DFT results

compound	symmetry	case	method	remark	result	measured
β-beryllium oxide	-	Ga on the Be site (GaBe), 1 of 16 replaced	SCAN	-	computed widest gap near the Fermi level 4.893 eV; computed gap between filled and empty levels 0.415 eV	undoped BeO (wurtzite, P63mc): band gap 10.6 eV
CdPbSTe	R3m	Bi substituting for Pb, 1 in 7	WC	doubtful: it includes the strain energy of another functional's geometry	substitution energy 0.44 eV	-
LaIn₃(111)	Pm3̄m, #221	8.3 Å thin film	GGA-PBE	-	mean distance to the nearest neighbour 3.274 Å; distance between the film's outermost nuclei 5.497 Å; shortest distance between two atoms 3.191 Å	-
Li₂BiNbO₆(112̄0)	R3̄, #148	7.9 Å thin film	GGA-PBE	-	ionization potential 7.03 eV	-
InGaZnO4	R3m	(11-20) surface, 5.0 Å film	r2SCAN+rVV10	-	electron affinity 4.42 eV	-
NaAg2	Fd-3m	neutral O interstitial, 24-atom cell, Ag-rich	PBE+D3(BJ)	doubtful: it includes the strain energy of another functional's geometry	formation energy -0.94 eV	-
GaAl₂As₃(100)	I4̄m2, #119	10.1 Å thin film	GGA-PBEsol	-	ionization potential 5.22 eV	-
MnZnCl4	C2/m	sheet, 1 layer	rVV10	-	magnetic moment 0.83 μB/atom	-
LuThAl6	P-6m2	neutral B interstitial, 24-atom cell	r2SCAN+SOC	-	density of states within about 0.4 eV of the Fermi level 0.360 states/eV per atom	-
W₃S₄Se₂	Cm, #8	-	r2SCAN+rVV10	-	hole mass (harmonic mean over directions) 0.650 m_e	-
Ge₂SSe	-	nanosheet	DFT-LDA	-	electron affinity 3.58 eV	-
ZrCuSi2	P4/nmm	Hf substituting for Zr, 25% Hf	GGA-PBEsol	-	density of states within about 0.4 eV of the Fermi level 0.374 states/eV per atom	-
Y₂AlSi₂(100)	Immm, #71	6.1 Å thin film	GGA-PBE	doubtful	density of states within about 0.2 eV of the Fermi level 0.692 states/eV per atom	-
CuGaW₂O₈	P2, #3	neutral vacant O site (VO) (site 2 of 4), 24-atom supercell, elemental reference states	r²SCAN	doubtful: it includes the strain energy of another functional's geometry	formation energy 5.03 eV	-
rutile ZnF2	P42/mnm	(110) surface, 13.3 Å film	GGA-PBE	-	computed band gap 3.06 eV	bulk ZnF2 (P42/mnm): band gap 7.0 eV
SrSe (strontium selenide)	I4/mmm, #139	La on the Sr site (LaSr), 1-in-16 doping, with +3% equibiaxial strain parallel to (001)	HSE	doubtful	net spin moment of the cell 0.248 μB; largest spin moment on one atom 0.042 μB	-
InGa3TeSe3	P3m1	P substituting for Te, under -0.75% of biaxial strain in the (0001) plane (on the ordered crystal's own axes), 1 in 4	SevenNet-l3i5+D3(BJ) (machine-learned potential)	-	substitution energy 0.40 eV	-
Mn6Ga2CN	P4/mmm	Cu substituting for Mn (next to 2 N), 16.7% Cu	GGA-PBE	-	lattice constant a 3.847 Å; lattice constant c 7.582 Å; mean distance from the doped site to its 2 nearest neighbours 1.944 Å; change in volume per atom 2.989 %	-
InLiO	P4/mmm, #123	-	LDA+U	-	density of states within about 0.4 eV of the Fermi level 0.169 states/eV per atom	-
Ni₂In₃	P3̄m1, #164	-	GGA-PBEsol	-	density of states within about 0.2 eV of the Fermi level 0.337 states/eV per atom	-
KAlF₄ (potassium tetrafluoroaluminate)	P4/mbm, #127	neutral native F interstitial (Fᵢ), 24-atom supercell, elemental reference states	GGA-PBEsol	-	formation energy 1.06 eV	-
Fe₂SSe	P4mm, #99	nanosheet, 1L	rev-vdW-DF2	doubtful	work function 4.58 eV	-
ScInGa₂O₆	P3̄m1, #164	-	GGA-PBEsol	-	lowest optical phonon at the zone centre (negative if imaginary) 95.26 cm⁻¹; mean electronic relative permittivity 4.516	-
Hf₃CN₂	Immm, #71	-	PET-OMat-S (machine-learned potential)	-	shear modulus (Hill average) 158.1 GPa; Young's modulus (Hill average) 391.1 GPa; highest zone-centre vibration of the computed cell 601.5 cm⁻¹; energy of mixing from HfN and HfC in the Fm-3m structure -52.74 meV/atom; Poisson's ratio (Hill average) 0.237; longitudinal speed of sound in a polycrystal 5.870 km/s	-